Calculated properties

According to r2SCAN, rhombohedral Sb (space group R-3m) (+2% biaxial strain in the (0001) plane, other dimensions held) (remark: doubtful: the k-mesh, or the interpolation on it, may be too coarse) has a D(E) averaged from about 0.2 eV below to about 0.2 eV above E$_{F}$ of 0.054 states/eV per atom.

At the PBEsol level, RuIr (space group P4/mmm) shows an incompressibility of 372 GPa.

At the PET-OMat-S (machine-learned potential) level, InGa2PAs2 (space group I-4m2) shows a lowest Γ-point phonon frequency excluding acoustic modes (imaginary reported as negative) of 56.14 cm⁻¹.

According to PBEsol, ZrHg3 (space group Pm-3m) has a D(E) averaged from about 0.2 eV below to about 0.2 eV above E$_{F}$ of 0.830 states/eV per atom, an avg. Fermi velocity v$_{F}$ of 4.022 10⁵ m/s, a shear modulus (VRH average) of 32.67 GPa, a Young's modulus (Voigt–Reuss–Hill average) of 88.61 GPa, a C$_{11}$ of 125.4 GPa and a C$_{12}$ of 91.34 GPa.

At the PBE level, BaLi3 (space group Fm-3m) shows a theoretical E$_{gap}$ of 0.00 eV.

According to RPBE, TaRhW$_{2}$ (space group P4/mmm, No. 123) has a theoretical E$_{gap}$ of 0.00 eV.

According to PBEsol, HfMoN$_{2}$ (space group P$\bar{6}$m2, No. 187) has a direction-averaged ρλ of 9.112 10⁻¹⁶ Ω m², a ρλ perpendicular to the c-axis of 8.317 10⁻¹⁶ Ω m², a bulk resistivity × MFP, c direction of 11.27 10⁻¹⁶ Ω m², a Poisson's ratio (Hill) of 0.314, an isotropic aggregate V$_{P}$ of 6.414 km s⁻¹ and a shear sound speed (polycrystalline) of 3.342 km s⁻¹.

According to EAM (force field), PtCu3 (space group Pmmm) (remark: doubtful: it relaxed to a cell whose proportions differ from the given one's by over 8%) has a V/N of 11.9 Å3/atom.

At the LDA level, TaNbC2 (space group P-3m1) (remark: doubtful: it includes the strain energy of another functional's geometry) shows a formation energy per atom of -0.28 eV per atom.

At the PET-OMAD-S (machine-learned potential) level, hcp Zr (at 4.5 GPa) shows a shear modulus (VRH average) of 27.07 GPa, a Young's modulus (Voigt–Reuss–Hill average) of 74.62 GPa, a C$_{11}$ of 131.6 GPa, a C$_{12}$ of 84.13 GPa, a C$_{13}$ of 80.04 GPa and a C$_{33}$ of 176.0 GPa. As measured, Zr (P63/mmc) at ambient pressure has a Young's modulus of 94.5 GPa and a C13 of 65.3 GPa (single crystal, ultrasonic). As measured, Zr (hcp, P63/mmc) at ambient pressure has a shear modulus of 35 GPa, a C11 of 143.4 GPa (single crystal, 298 K) and a C12 of 72.8 GPa (single crystal, 298 K). As measured, Zr (hexagonal, P63/mmc) at ambient pressure has a C33 of 166 GPa (single crystal, 298 K).

According to PBEsol, ordered Hf$_{0.5}$Ti$_{0.5}$N (space group P4/nmm, No. 129) has a cell length a of 3.100 Å, a lattice constant c of 8.731 Å, a theoretical density of 10.07 g/cm^3 and a mean nearest-neighbor separation of 2.102 Å.

At the r2SCAN level, ZrWAlC (space group P$\bar{6}$m2, No. 187) shows a V/N of 15.0 Å3/atom.